{"formula": "Rb4Ge(P2Se6)2", "sg": "Pca21", "experimental value": "Rb4Ge(P2Se6)2 (orthorhombic): band gap 2.0 eV", "xc": "r2SCANh", "computed electronic band gap [eV]": 2.43}
{"formula": "cubic calcium zirconate", "experimental value": "CaZrO3 (Pnma): formation enthalpy -1766.9 kJ/mol (298 K)", "xc": "PBE0", "E_f [eV/atom]": -3.26}
{"formula": "rock-salt strontium selenide", "sg": "Fm-3m, cubic", "experimental value": "zone-centre TO phonon 141 cm⁻¹", "xc": "MS2", "TO(Γ) frequency [1/cm]": 139}
{"formula": "A15 Nb3Sn", "sg": "Pm-3n", "xc": "HSEsol", "net spin moment [μ_B/atom]": 0.18}
{"formula": "Pt2B", "sg": "P63/mmc", "xc": "DFT (r2SCAN)", "unit cell dimension a [Å]": 2.926, "cell length c [Å]": 10.344}
{"formula": "β-triniobium octabromide", "experimental value": "highest zone-centre phonon 310 cm⁻¹ (300 K, polarized Raman scattering)", "xc": "rVV10", "remark": "without LO-TO splitting", "highest phonon wavenumber at q = 0 (without LO–TO splitting) [1/cm]": 291}
{"formula": "2-MnP4", "sg": "P-1", "xc": "DFT (r2SCAN)", "E_f [eV/atom]": -0.35}
{"formula": "cubic Laves phase LaRu2", "xc": "BLYP", "E_f [eV/atom]": -0.19}